Relaxed structures from a DFT study of interstitial As in HfSiO4 (I41/amd)

They can include metastable forms and reference structures, such as a clean host or a free molecule. Learned potentials proposed many of the starting structures, and made any amorphous part.

A periodic cell (AsHf42O168Si42, charge +5), relaxed in r2SCAN:
253
Lattice="-13.1625 0 5.9708 -6.5812 -13.1625 0 3.2906 3.2906 14.927" pbc="T T T"
O -4.536 -8.157 0.382
Si -3.289 -4.953 0.723
O -6.64 -12.824 1.091
O -6.411 -10.239 1.086
O -9.51 -12.742 1.7
O -3.29 -6.147 1.836
O -3.287 -3.75 1.832
As -7.832 -12.768 2.24
Si -5.314 -10.238 2.24
Si -6.573 -4.92 2.235
Hf -3.459 -1.801 2.237
O -7.794 -8.209 2.593
O -5.401 -1.638 2.651
O -5.368 -8.631 2.756
O -1.225 -1.283 2.778
O -11.964 -11.552 3.316
O -7.787 -4.934 3.312
O -5.346 -4.916 3.305
O -7.89 -11.573 3.386
O -5.31 -11.34 3.389
Hf -9.868 -4.911 3.719
Si -6.627 -1.637 3.741
Si -6.702 -8.26 3.772
Hf -3.292 -4.949 3.775
Hf -10.037 -11.386 3.913
O -9.863 -6.983 4.131
O -3.315 -7.049 4.113
O -9.847 -2.854 4.131
O -3.265 -2.825 4.116
O -3.339 -0.381 4.081
O -9.861 -9.389 4.18
O -13.16 -9.472 4.816
O -6.737 -9.477 4.83
O -13.177 -7.052 4.815
O -6.531 -7.016 4.757
O -6.58 -2.856 4.804
O -6.597 -0.417 4.81
O 0.147 -0.361 4.785
Hf -13.158 -5.012 5.192
Hf -6.589 -4.923 5.213
Si -9.805 -1.637 5.194
Si -3.276 -1.587 5.202
Hf -13.221 -11.527 5.263
Hf -6.544 -11.497 5.325
Si -9.86 -8.157 5.25
O -17.72 -11.676 5.609
O -11.1 -4.933 5.638
O -8.659 -4.941 5.625
O -4.503 -4.929 5.615
O -2.084 -4.939 5.616
O -15.269 -11.472 5.69
O -11.116 -11.469 5.696
O -8.678 -11.504 5.663
O -15.262 -8.268 6.328
O -4.524 -8.295 6.253
O -11.082 -8.205 6.309
O -8.642 -8.171 6.316
O -11.034 -1.636 6.267
O -8.624 -1.632 6.308
O -4.489 -1.614 6.278
O -2.042 -1.577 6.256
Hf -13.033 -1.815 6.539
Si -16.514 -11.642 6.675
Hf -13.123 -8.247 6.705
Hf -6.578 -8.213 6.749
Si -9.874 -4.945 6.708
Si -3.294 -4.932 6.709
Hf -6.549 -1.652 6.722
Si -9.87 -11.501 6.774
O -13.177 -10.303 7.143
O -6.563 -10.31 7.145
O -13.168 -6.178 7.12
O -6.58 -6.151 7.1
O -13.199 -3.739 7.14
O -6.583 -3.72 7.11
O -6.592 0.432 7.134
O 0.001 0.435 7.138
O -16.869 -10.308 7.687
O -9.863 -10.281 7.826
O -9.877 -6.15 7.799
O -3.305 -6.157 7.769
O -9.873 -3.719 7.778
O -3.285 -3.706 7.772
O -3.297 0.434 7.816
O -9.866 0.43 7.851
Si -13.153 -11.521 8.221
Hf -9.855 -8.216 8.236
Hf -3.286 -8.229 8.192
Hf -16.311 -8.117 8.204
Si -13.169 -4.976 8.212
Si -6.587 -4.937 8.191
Hf -9.812 -1.697 8.21
Hf -3.285 -1.639 8.214
Si 0.006 1.639 8.239
O -14.344 -8.235 8.615
O -11.929 -8.239 8.618
O -7.783 -8.235 8.622
O -5.361 -8.23 8.606
O -11.958 -1.69 8.55
O -7.785 -1.649 8.627
O -5.356 -1.641 8.608
O -1.21 -1.645 8.618
O -14.398 -11.493 9.271
O -11.946 -11.522 9.303
O -14.396 -4.957 9.277
O -11.955 -4.945 9.284
O -7.804 -4.94 9.272
O -5.373 -4.937 9.264
O -1.211 1.643 9.306
O 1.225 1.635 9.302
Si -13.123 -8.243 9.711
Si -6.567 -8.235 9.699
Hf -9.873 -4.962 9.7
Hf -3.304 -4.927 9.67
Si -6.561 -1.643 9.703
Si -0.001 -1.646 9.714
Hf -3.276 1.65 9.725
Hf -16.359 -11.628 9.849
Si -12.995 -1.623 9.768
O -16.377 -9.481 10.056
O -9.86 -9.445 10.132
O -9.867 -7.02 10.122
O -3.303 -7.003 10.088
O -9.881 -2.886 10.1
O -3.292 -2.853 10.102
O -9.893 -0.483 10.14
O -3.277 -0.422 10.115
O -13.196 -2.855 10.747
O -13.153 -9.458 10.781
O -6.57 -9.446 10.79
O -13.161 -7.019 10.773
O -6.577 -7.019 10.776
O -6.572 -2.859 10.775
O -6.583 -0.421 10.773
O 0.001 -0.432 10.797
Si -16.449 -8.281 11.172
Si -9.871 -8.232 11.209
Si -3.306 -8.22 11.155
Hf -13.157 -4.963 11.194
Hf -6.6 -4.931 11.166
Si -9.871 -1.708 11.221
Si -3.288 -1.64 11.188
Hf -6.528 1.639 11.216
Hf 0.013 1.636 11.206
O -15.215 -11.569 11.639
O -17.638 -11.533 11.648
O -11.099 -4.943 11.602
O -8.668 -4.944 11.596
O -4.532 -4.927 11.571
O -2.086 -4.912 11.581
O 2.081 1.63 11.597
O -4.481 1.652 11.616
O -2.046 1.662 11.629
O -15.243 -8.243 12.254
O -11.091 -8.229 12.283
O -8.656 -8.233 12.293
O -4.506 -8.224 12.263
O -11.102 -1.691 12.279
O -8.655 -1.673 12.282
O -4.504 -1.626 12.27
O -2.077 -1.638 12.28
Hf -6.598 -8.225 12.638
Si -3.314 -4.909 12.626
Hf -13.167 -8.231 12.685
Si -9.881 -4.947 12.682
Hf -13.156 -1.661 12.742
Hf -6.579 -1.65 12.681
Hf -0.001 -1.651 12.682
Si -9.844 1.622 12.738
Si -3.266 1.665 12.694
O -13.156 -10.306 13.094
O -13.173 -6.153 13.084
O -6.626 -6.168 13.093
O -13.176 -3.724 13.083
O -6.605 -3.723 13.085
O -6.56 0.424 13.096
O 0.029 0.433 13.129
O -6.513 -10.278 13.153
O -3.306 -6.12 13.718
O -3.338 -3.7 13.729
O -16.431 -10.31 13.779
O -9.864 -10.292 13.785
O -9.879 -6.162 13.768
O -9.88 -3.735 13.768
O -9.866 0.402 13.792
O -3.277 0.45 13.775
Hf -3.283 -8.188 14.074
Hf -9.903 -8.22 14.185
Si -13.178 -4.94 14.17
Si -6.643 -4.938 14.15
Hf -9.862 -1.671 14.2
Hf -3.294 -1.6 14.154
Si -6.585 1.641 14.171
Si 0.052 1.648 14.205
O -7.794 -8.258 14.63
O -14.386 -8.22 14.576
O -11.955 -8.223 14.592
O -5.303 -8.081 14.617
O -5.349 -1.651 14.594
O -11.95 -1.649 14.601
O -7.79 -1.647 14.587
O -1.22 -1.644 14.596
O -5.416 -4.958 15.231
O -14.392 -4.936 15.246
O -11.965 -4.937 15.255
O -7.823 -4.948 15.269
O -7.795 1.638 15.25
O -5.369 1.65 15.253
O 1.26 1.592 15.327
O -1.185 1.667 15.291
Hf -3.395 -4.837 15.522
Si -6.563 -8.06 15.609
Si -13.178 -8.218 15.661
Hf -9.909 -4.943 15.663
Si -6.575 -1.634 15.661
Hf -9.864 1.631 15.672
Hf -3.336 1.654 15.652
O -9.888 -9.45 16.102
O -16.458 -9.447 16.073
O -9.886 -7.017 16.096
O -9.876 -2.881 16.085
O -3.254 -2.873 16.104
O -9.865 -0.444 16.099
O -3.282 -0.421 16.077
O -13.176 -9.433 16.744
O -6.576 -2.857 16.738
O -6.579 -0.427 16.748
O -13.175 -7.009 16.754
O -6.626 -7.023 16.826
O -13.17 -2.862 16.762
Hf -6.583 1.647 17.14
Si -9.911 -8.229 17.17
Hf -13.183 -4.93 17.157
Hf -6.632 -4.878 17.16
Si -9.87 -1.666 17.165
O -11.112 -4.965 17.584
O -8.666 -4.952 17.59
O -4.52 1.647 17.565
O -8.638 1.651 17.557
O -15.257 -8.205 18.221
O -8.652 -1.686 18.245
O -11.106 -8.217 18.272
O -11.082 -1.674 18.255
Hf -13.178 -8.225 18.61
Si -9.857 1.642 18.612
Si -9.895 -4.971 18.653
O -13.233 -6.174 19.109
O -13.172 -3.728 19.085
O -6.532 2.876 19.057
O -9.82 0.398 19.687
O -9.863 2.84 19.713
Si -13.205 -4.939 20.166
O -11.935 -1.664 20.57

A periodic cell (AsHf16O64Si16, charge +5), relaxed in r2SCAN with forces of up to 0.24 eV/Å left:
97
Lattice="6.5812 -6.5812 5.9708 6.5812 6.5812 5.9708 -6.5812 -6.5812 5.9708" pbc="T T T"
O -1.191 -1.687 2.59
O 1.276 -1.303 2.563
Si -0.001 -1.545 3.705
Hf 3.435 1.684 3.722
O 3.343 -2.854 4.184
O 3.375 -0.413 4.191
O 0.079 -2.806 4.717
O 0.014 -0.343 4.786
Hf 0.026 -4.928 5.19
Si 3.314 -1.616 5.27
O -2.062 -5.089 5.546
O 2.08 1.698 5.525
O 2.071 -4.901 5.639
O 4.486 -4.944 5.629
O 4.527 1.755 5.613
O -4.623 -5.135 6.067
Si -3.199 -4.212 6.228
O 2.083 -1.645 6.314
O 4.525 -1.641 6.334
Si 3.269 1.714 6.649
Hf 6.394 4.777 6.586
Si 3.274 -4.887 6.719
Hf 0.025 -1.627 6.716
Hf 6.571 -1.585 6.748
O 0.042 -6.161 7.117
O 6.547 -6.176 7.135
O -0.034 -3.713 7.071
O 6.412 -3.694 7.075
O 6.557 0.458 7.104
O 6.703 2.874 7.109
As -4.805 -6.353 7.409
O -3.158 -3.629 7.702
O 3.288 0.462 7.706
O 3.348 -6.113 7.785
O 3.313 -3.709 7.839
O 3.28 2.896 7.812
O -3.175 -6.292 7.874
Hf 3.291 -8.126 8.082
Si 0.027 -4.924 8.161
Si 6.417 -4.805 8.194
Hf 3.285 -1.659 8.187
Si 6.63 1.651 8.184
Hf -3.008 -8.367 8.379
O -1.067 -8.251 8.642
O 1.333 -8.259 8.632
O 7.778 -1.671 8.618
O -1.216 -1.624 8.607
O 1.223 -1.621 8.611
O 5.34 -1.649 8.647
O 7.952 -5.13 8.772
O 5.392 1.71 9.222
O -1.175 -4.942 9.268
O 1.238 -4.923 9.258
O 7.811 1.624 9.29
O 5.395 -4.896 9.382
Hf 3.393 1.529 9.508
Si 0.149 -8.219 9.727
Hf 3.259 -4.908 9.736
Si 6.571 -1.655 9.705
Si -0.002 -1.609 9.67
Hf 9.844 1.633 9.715
O 3.326 -7.176 10.025
O 9.833 -2.857 10.05
O 3.321 -0.421 10.055
O 9.849 -0.41 10.099
O 3.186 -2.849 10.21
O 3.153 -9.781 10.831
O 0.113 -9.425 10.805
O 0.043 -6.996 10.772
O 0.006 -2.852 10.751
O 6.615 -2.893 10.771
O -0.061 -0.412 10.778
O 6.567 -0.435 10.781
Hf -0.121 -11.45 11.109
Si 9.801 -1.649 11.122
Hf 0.03 -4.968 11.155
Si 3.323 -1.575 11.196
Si 3.278 -8.158 11.286
Hf 6.526 -4.915 11.342
O 2.079 -4.997 11.586
O 4.484 -4.926 11.639
O 11.025 -1.662 12.202
O 8.642 -1.612 12.244
O 4.542 -8.114 12.279
O 2.072 -8.042 12.348
O 4.484 -1.69 12.313
O 2.002 -1.247 12.256
Si 3.262 -4.924 12.7
Hf 6.605 -1.619 12.653
O 6.624 -6.12 13.138
O 6.63 -3.7 13.133
O 3.314 -6.092 13.814
O 3.196 -3.681 13.752
Hf 3.298 -8.136 14.193
Si 6.638 -4.91 14.223
O 5.374 -4.853 15.255
O 7.833 -4.933 15.345

A periodic cell (AsHf16O64Si16, charge -5), relaxed in r2SCAN with forces of up to 0.20 eV/Å left:
97
Lattice="6.5812 -6.5812 5.9708 6.5812 6.5812 5.9708 -6.5812 -6.5812 5.9708" pbc="T T T"
O -1.111 -1.45 2.513
O 1.248 -1.617 2.641
Si -0.009 -1.64 3.689
Hf 3.305 1.629 3.709
O -2.411 -2.728 3.985
O 3.179 -2.88 4.143
O 3.373 -0.457 4.142
O 0.104 -2.861 4.768
O -0.006 -0.435 4.788
Hf -0.027 -4.932 5.186
Si 3.404 -1.678 5.242
O 4.46 -4.982 5.629
O 2.089 1.605 5.616
O 4.517 1.646 5.623
O -4.555 -5.345 5.729
O -2.057 -4.975 5.652
O 2.045 -4.97 5.656
O 2.098 -1.657 6.27
O 4.435 -1.401 6.477
Hf 6.617 -1.681 6.566
Si 3.27 -4.95 6.728
Si -3.323 -4.942 6.683
Hf 0.034 -1.646 6.696
Si 3.302 1.634 6.711
Hf 6.569 4.978 6.69
O -0.084 -6.076 7.049
O 6.536 -6.129 7.12
O 0.012 -3.691 7.127
O 6.599 0.439 7.091
O 6.589 2.872 7.141
O 6.558 -3.711 7.16
O 3.285 2.877 7.738
O -3.23 -6.133 7.836
O 3.296 -6.143 7.823
O -3.339 -3.739 7.795
O 3.3 -3.711 7.773
O 3.298 0.454 7.794
Hf -3.289 -8.213 8.184
Si -0.001 -4.923 8.182
Si 6.564 -4.941 8.204
Hf 3.311 -1.586 8.226
Si 6.596 1.628 8.188
Hf 3.253 -8.268 8.346
O 1.103 -7.866 8.408
O -1.262 -8.2 8.515
O 1.216 -1.652 8.607
O -1.198 -1.639 8.639
O 5.352 -1.699 8.68
O 7.83 -1.69 8.689
O 7.79 -4.969 9.278
O -1.207 -4.912 9.269
O 1.221 -4.938 9.254
O 5.364 -4.941 9.304
O 5.403 1.594 9.277
O 7.826 1.614 9.255
Si -0.079 -8.326 9.671
Hf 3.287 -4.999 9.701
Si 6.586 -1.678 9.702
Si 0.016 -1.648 9.706
Hf 9.889 1.652 9.718
Hf 3.266 1.821 9.75
O 3.259 -2.908 10.134
O 9.903 -2.901 10.108
O 3.319 -0.451 10.077
O 9.883 -0.443 10.114
O 3.306 -7.038 10.172
As 1.569 -9.566 10.442
O -0.013 -6.975 10.71
O 0.04 -2.896 10.748
O 6.577 -2.899 10.782
O -0.029 -0.46 10.804
O 6.593 -0.443 10.767
O -0.969 -9.214 10.895
Hf -0.009 -11.437 11.172
Si 3.346 -8.428 11.209
Hf 0.007 -4.972 11.186
Hf 6.586 -4.941 11.2
Si 9.887 -1.677 11.182
Si 3.285 -1.647 11.161
O 2.082 -4.951 11.619
O 4.512 -4.929 11.61
O 8.637 -1.683 12.186
O 11.115 -1.689 12.219
O 4.503 -1.644 12.229
O 4.576 -8.239 12.328
O 2.082 -1.648 12.261
O 2.209 -7.907 12.473
Si 3.303 -4.93 12.693
Hf 6.605 -1.598 12.682
O 6.52 -6.15 13.033
O 6.646 -3.743 13.117
O 3.287 -3.693 13.739
O 3.384 -6.08 13.829
Hf 3.294 -8.19 14.168
Si 6.608 -4.982 14.184
O 7.81 -5.347 15.173
O 5.361 -4.939 15.234

A periodic cell (AsHf16O64Si16, charge -5), relaxed in r2SCAN with forces of up to 0.20 eV/Å left:
97
Lattice="6.5812 -6.5812 5.9708 6.5812 6.5812 5.9708 -6.5812 -6.5812 5.9708" pbc="T T T"
O -1.123 -1.76 2.678
O 1.29 -1.66 2.686
Si 0.071 -1.672 3.753
Hf 3.309 1.739 3.781
O 3.351 -2.841 4.117
O 3.327 -0.416 4.16
O 0.054 -2.879 4.824
O 0.039 -0.446 4.813
Hf -0.025 -4.959 5.244
Si 3.326 -1.65 5.223
O 4.479 -5.071 5.537
O 2.093 -4.959 5.481
O -2.192 -4.791 5.535
O -4.566 -4.923 5.66
O 2.092 1.619 5.661
O 4.52 1.633 5.658
O 2.094 -1.673 6.283
O 4.529 -1.647 6.31
Si 3.237 -5.855 6.446
Si -3.314 -4.939 6.701
Hf 0.05 -1.68 6.74
Hf 6.597 -1.668 6.705
Si 3.31 1.595 6.742
Hf 6.561 4.915 6.756
O -0.642 -5.987 6.916
O 0.025 -3.705 7.112
O 6.573 0.38 7.13
O 6.607 2.821 7.132
O 6.669 -6.173 7.159
O 6.547 -3.749 7.153
O -3.32 -6.169 7.759
O -3.281 -3.746 7.814
O 3.292 0.362 7.79
O 4.113 -6.179 7.861
O 3.304 -3.713 7.855
O 3.365 2.765 7.86
As 1.561 -6.478 8.05
Hf -3.231 -8.214 8.202
Si -0.017 -4.956 8.201
Si 6.587 -4.958 8.235
Hf 3.317 -1.802 8.233
Si 6.584 1.598 8.192
Hf 3.347 -8.288 8.259
O -1.159 -8.231 8.639
O -1.162 -1.685 8.628
O 7.809 -1.703 8.589
O 5.394 -1.639 8.641
O 1.246 -1.629 8.668
O 1.257 -8.921 8.789
O 7.822 1.627 9.21
O -1.252 -4.962 9.312
O 7.843 -4.943 9.283
O 5.39 1.581 9.294
O 5.458 -4.851 9.386
Hf 3.27 -4.956 9.456
O 1.047 -4.379 9.46
Si 0.079 -8.312 9.707
Si 0.021 -1.653 9.735
Si 6.622 -1.675 9.702
Hf 3.272 1.618 9.695
Hf 9.862 1.65 9.663
O 9.898 -0.46 9.923
O 3.395 -9.468 10.132
O 9.918 -2.781 10.134
O 3.486 -7.041 10.188
O 3.336 -2.87 10.159
O 3.322 -0.423 10.181
O 0.089 -7.063 10.781
O 6.582 -2.884 10.761
O 6.707 -0.458 10.771
O -0.018 -0.415 10.785
O -0.117 -9.466 10.872
O -0.069 -2.78 10.894
Hf -0.075 -11.531 11.207
Si 3.373 -8.259 11.214
Hf 0.032 -4.884 11.161
Hf 6.568 -4.926 11.205
Si 3.314 -1.663 11.223
Si 9.848 -1.41 11.343
O 2.062 -4.986 11.609
O 4.548 -4.943 11.627
O 2.113 -8.291 12.247
O 8.627 -2.09 12.248
O 4.562 -8.293 12.32
O 11.147 -1.855 12.329
O 2.08 -1.663 12.279
O 4.519 -1.685 12.303
Si 3.302 -4.948 12.637
Hf 6.66 -1.648 12.731
O 6.604 -6.196 13.12
O 6.536 -3.781 13.057
O 3.314 -6.173 13.697
O 3.289 -3.724 13.729
Hf 3.328 -8.249 14.211
Si 6.597 -4.954 14.168
O 5.37 -4.915 15.22
O 7.789 -5.022 15.267

A periodic cell (AsHf42O168Si42, charge -5), relaxed in r2SCAN:
253
Lattice="-13.1625 0 5.9708 -6.5812 -13.1625 0 3.2906 3.2906 14.927" pbc="T T T"
O -4.521 -8.222 0.333
Si -3.311 -4.934 0.744
O -6.568 -12.733 1.164
O -6.561 -10.294 1.162
O -3.316 -6.154 1.813
O -3.3 -3.715 1.819
O -9.829 -12.733 1.855
Si -6.567 -11.512 2.234
Si -6.597 -4.931 2.23
Hf -3.303 -1.634 2.242
O -7.798 -8.225 2.639
O -1.226 -1.634 2.645
O -5.365 -8.219 2.653
O -5.368 -1.662 2.662
O -7.779 -11.507 3.319
O -7.809 -4.917 3.308
O -5.384 -4.929 3.309
O -11.914 -11.54 3.385
Hf -9.855 -11.495 3.745
Si -6.589 -8.225 3.721
Hf -9.89 -4.926 3.723
Hf -3.312 -4.909 3.727
Si -6.589 -1.64 3.729
O -3.29 -6.999 4.147
O -9.876 -2.849 4.144
O -3.346 -2.812 4.104
O -9.841 -9.443 4.16
O -9.847 -6.987 4.164
O -3.286 -0.402 4.162
O -13.174 -9.447 4.819
O -6.58 -9.443 4.798
O -13.198 -7.017 4.795
O -6.597 -7.004 4.793
O -6.598 -2.858 4.804
O -6.578 -0.434 4.82
O -0.004 -0.408 4.79
Hf -13.155 -11.508 5.228
Hf -6.574 -11.515 5.228
Si -9.864 -8.217 5.225
Hf -13.189 -4.946 5.204
Hf -6.598 -4.932 5.213
Si -9.873 -1.638 5.228
Si -3.299 -1.63 5.224
O -2.209 -4.72 5.503
O -17.67 -11.52 5.641
O -15.227 -11.524 5.642
O -8.648 -11.507 5.643
O -11.111 -4.905 5.618
O -8.669 -4.894 5.609
O -4.565 -4.932 5.643
O -11.081 -11.504 5.664
O -15.253 -8.231 6.305
O -11.098 -8.229 6.274
O -8.64 -8.233 6.291
O -4.521 -8.228 6.276
O -11.095 -1.642 6.299
O -8.655 -1.638 6.303
O -4.518 -1.64 6.3
O -2.083 -1.635 6.297
Si -16.45 -11.517 6.71
Si -9.861 -11.518 6.731
Hf -13.164 -8.225 6.694
Hf -6.575 -8.22 6.717
Si -9.887 -4.913 6.688
Si -3.305 -4.904 6.693
Hf -13.167 -1.641 6.708
Hf -6.583 -1.642 6.715
O -13.179 -10.305 7.131
O -6.572 -10.298 7.12
O -13.196 -6.146 7.087
O -6.598 -6.142 7.106
O -13.213 -3.711 7.1
O -6.582 -3.707 7.112
O -6.566 0.429 7.131
O -0.017 0.44 7.124
O -9.872 -6.148 7.71
O -9.879 -3.686 7.749
O -16.45 -10.3 7.789
O -9.86 -10.3 7.801
O -3.342 -6.139 7.756
O -3.31 -3.701 7.795
O -9.876 0.43 7.791
O -3.284 0.427 7.793
Si -13.157 -11.517 8.213
Si -6.585 -11.511 8.206
Hf -16.454 -8.221 8.203
Hf -9.866 -8.223 8.233
Hf -3.238 -8.209 8.187
Si -13.192 -4.934 8.176
Si -6.582 -4.927 8.191
Hf -9.878 -1.644 8.217
Hf -3.293 -1.623 8.225
O -11.974 -8.254 8.566
O -14.392 -8.19 8.61
O -7.751 -8.24 8.587
O -5.332 -8.212 8.606
O -11.96 -1.637 8.608
O -7.8 -1.629 8.612
O -5.376 -1.642 8.621
O -1.237 -1.632 8.627
O -11.951 -4.915 9.182
O -7.809 -4.907 9.234
O -14.389 -11.55 9.268
O -18.514 -11.512 9.284
O -11.94 -11.506 9.286
O -14.404 -4.956 9.255
O -5.377 -4.936 9.271
O -1.219 1.674 9.285
O 1.216 1.652 9.276
Hf -16.445 -11.52 9.706
Hf -9.871 -11.386 9.74
Si -13.159 -8.243 9.684
Si -6.552 -8.231 9.686
Hf -9.903 -4.932 9.671
Hf -3.302 -4.929 9.705
Si -13.172 -1.634 9.695
Si -6.592 -1.64 9.704
Si -0.03 -1.621 9.72
O -9.878 -7.029 9.916
O -16.458 -9.438 10.098
O -9.845 -9.357 10.112
O -3.287 -7.011 10.101
O -9.869 -2.832 10.071
O -3.31 -2.834 10.12
O -9.893 -0.425 10.118
O -3.305 -0.395 10.12
O -13.238 -9.494 10.7
O -6.514 -9.455 10.749
O -13.083 -7.034 10.761
O -6.59 -7.019 10.764
O -6.605 -2.862 10.769
O -13.184 -2.845 10.759
O -6.592 -0.424 10.777
O -0.01 -0.374 10.772
O -0.177 -2.742 10.892
Hf -13.168 -11.499 11.207
Si -16.449 -8.227 11.19
Si -3.285 -8.227 11.183
Hf -6.664 -4.95 11.187
Hf -13.192 -4.939 11.205
Si -9.888 -1.66 11.196
Si -3.322 -1.611 11.194
Hf 0.003 1.67 11.193
Si -9.909 -7.991 11.328
O -11.083 -4.959 11.434
O -8.685 -5.06 11.493
O -17.674 -11.51 11.608
O -15.259 -11.54 11.584
O -4.527 -4.927 11.596
O -2.094 -4.925 11.613
O -4.506 1.643 11.621
O -2.069 1.664 11.616
O 2.073 1.654 11.603
O -11.147 -8.668 12.216
O -8.574 -8.456 12.26
O -15.252 -8.263 12.274
O -4.497 -8.234 12.267
O -11.115 -1.636 12.253
O -8.661 -1.643 12.253
O -4.545 -1.649 12.269
O -2.128 -1.599 12.304
Si -9.927 -5.843 12.412
Hf -13.101 -8.2 12.716
Hf -6.612 -8.233 12.695
Si -3.317 -4.928 12.675
Hf -13.159 -1.667 12.691
Hf -6.622 -1.66 12.69
Hf -0.043 -1.628 12.695
Si -9.873 1.633 12.694
Si -3.287 1.656 12.697
O -13.85 -5.962 12.872
O -13.25 -10.352 13.05
O -6.526 -10.317 13.095
O -6.5 -6.16 13.1
O -13.176 -3.674 13.07
O -6.631 -3.732 13.085
O -6.587 0.405 13.113
O -0.015 0.43 13.112
O -9.805 -10.365 13.838
O -16.456 -10.294 13.755
O -9.046 -6.157 13.829
O -3.295 -6.142 13.764
O -9.895 -3.689 13.81
O -3.307 -3.712 13.76
O -9.87 0.432 13.773
O -3.305 0.409 13.751
As -11.627 -6.444 13.987
Hf -9.825 -8.251 14.221
Hf -3.283 -8.212 14.159
Si -13.212 -4.934 14.159
Si -6.623 -4.944 14.182
Hf -9.897 -1.794 14.196
Hf -3.32 -1.639 14.171
Si -6.586 1.644 14.175
Si 0.005 1.647 14.184
O -7.718 -8.334 14.602
O -14.336 -8.223 14.606
O -5.308 -8.229 14.624
O -5.375 -1.656 14.605
O -11.976 -1.606 14.617
O -7.801 -1.646 14.596
O -1.244 -1.638 14.603
O -11.892 -8.891 14.77
O -5.353 -4.935 15.229
O -14.447 -4.948 15.273
O -5.378 1.574 15.269
O -1.199 1.629 15.276
O -7.796 1.66 15.267
O 1.221 1.652 15.261
Hf -9.934 -4.933 15.4
O -7.73 -4.797 15.364
O -12.147 -4.353 15.434
Hf -9.872 1.625 15.649
Si -13.088 -8.289 15.67
Si -6.536 -8.237 15.687
Hf -3.316 -4.933 15.662
Si -6.597 -1.639 15.678
Hf -3.299 1.657 15.665
O -16.431 -9.446 16.08
O -9.703 -7.041 16.138
O -9.861 -2.855 16.135
O -3.301 -2.861 16.087
O -9.882 -0.401 16.124
O -3.3 -0.426 16.082
O -9.741 -9.495 16.163
O -13.278 -9.445 16.84
O -13.089 -7.04 16.753
O -6.559 -7.015 16.76
O -6.556 -2.827 16.787
O -6.611 -0.42 16.757
Hf -13.153 -4.871 17.122
Si -9.806 -8.238 17.187
Hf -6.62 -4.916 17.16
Si -9.891 -1.634 17.172
Hf -6.596 1.663 17.168
O -11.119 -4.989 17.599
O -8.655 1.644 17.589
O -4.519 1.659 17.586
O -8.601 -4.935 17.666
O -11.052 -8.257 18.249
O -15.243 -8.196 18.252
O -11.115 -1.628 18.254
O -8.677 -1.628 18.262
Hf -13.152 -8.208 18.634
Si -9.884 -4.952 18.626
Si -9.878 1.651 18.651
O -13.183 -6.168 19.095
O -13.176 -3.705 19.094
O -6.576 2.873 19.097
O -9.889 0.438 19.732
O -9.868 2.865 19.735
Si -13.177 -4.94 20.145
O -11.97 -1.637 20.565

A periodic cell (AsHf16O64Si16, charge -5), relaxed in r2SCAN with forces of up to 0.31 eV/Å left:
97
Lattice="6.5812 -6.5812 5.9708 6.5812 6.5812 5.9708 -6.5812 -6.5812 5.9708" pbc="T T T"
O -1.237 -1.632 2.659
O 1.185 -1.55 2.661
Si -0.015 -1.622 3.729
Hf 3.325 1.642 3.709
O 3.267 -0.442 4.121
O 3.272 -2.861 4.191
O 0.01 -2.86 4.78
O -0.003 -0.423 4.813
Hf 0.051 -4.964 5.212
Si 3.289 -1.626 5.219
O 2.221 1.434 5.489
O -2.046 -4.933 5.648
O 2.085 -4.923 5.629
O 4.577 1.62 5.639
O -4.472 -4.945 5.651
O 4.562 -4.905 5.657
O 2.076 -1.621 6.302
O 4.523 -1.59 6.28
Si -3.264 -4.9 6.731
Si 3.313 -4.929 6.668
Hf 0.012 -1.619 6.704
Hf 6.6 -1.637 6.688
Si 3.312 1.635 6.683
Hf 6.64 4.941 6.733
O 0.077 -6.096 7.067
O 6.606 -6.127 7.119
O 0.007 -3.68 7.13
O 6.643 -3.683 7.105
O 6.63 0.433 7.137
O 6.523 2.863 7.146
O 3.313 -6.16 7.746
O 3.288 -3.703 7.722
O 3.401 2.868 7.739
O -3.32 -6.076 7.84
O -3.251 -3.642 7.758
O 3.29 0.437 7.8
Hf 3.283 -8.259 8.162
Hf -3.276 -8.249 8.193
Si 0.017 -4.923 8.179
Si 6.612 -4.9 8.181
Hf 3.296 -1.647 8.243
Si 6.618 1.644 8.222
O 1.219 -8.238 8.615
O -1.211 -1.646 8.633
O 1.203 -1.636 8.601
O 5.404 -1.631 8.586
O 7.824 -1.645 8.61
O -1.2 -7.643 8.737
O 1.235 -4.963 9.237
O 5.36 -4.909 9.172
O -1.183 -4.886 9.271
O 7.805 -4.876 9.277
O 5.366 1.626 9.279
O 7.738 1.487 9.382
Hf 9.944 1.7 9.479
Si -0.013 -8.156 9.685
Hf 3.33 -4.98 9.658
Si 0.016 -1.651 9.707
Si 6.601 -1.642 9.686
Hf 3.322 1.511 9.746
O 3.302 -2.881 9.945
O 3.253 -7.08 10.037
O 3.306 -9.497 10.115
O 9.887 -2.862 10.129
O 3.29 -0.556 10.12
O 9.872 -0.414 10.059
O -0.049 -9.415 10.737
O 0.136 -7.007 10.847
O 0.04 -2.891 10.754
O 6.533 -2.859 10.76
O 6.624 -0.44 10.754
O 0.108 -0.516 10.856
Hf 0.011 -11.581 11.161
Si 3.3 -8.252 11.154
Hf 0.071 -4.936 11.188
Si 9.903 -1.615 11.157
Hf 6.615 -4.916 11.264
Si 3.356 -1.951 11.345
O 4.483 -5.076 11.391
O 2.083 -4.902 11.516
O 4.525 -8.201 12.227
O 8.705 -1.592 12.248
O 11.131 -1.605 12.225
O 4.568 -1.236 12.225
O 2.1 -8.222 12.251
O 2.047 -1.507 12.294
Si 3.339 -4.38 12.55
Hf 6.575 -1.646 12.691
O 7.433 -3.934 12.923
O 6.602 -6.187 13.097
O 3.338 -6.028 13.667
As 5.095 -3.463 13.766
O 2.466 -3.74 13.897
Hf 3.316 -8.056 14.126
Si 6.68 -4.906 14.175
O 7.879 -4.966 15.314
O 5.543 -5.424 15.435
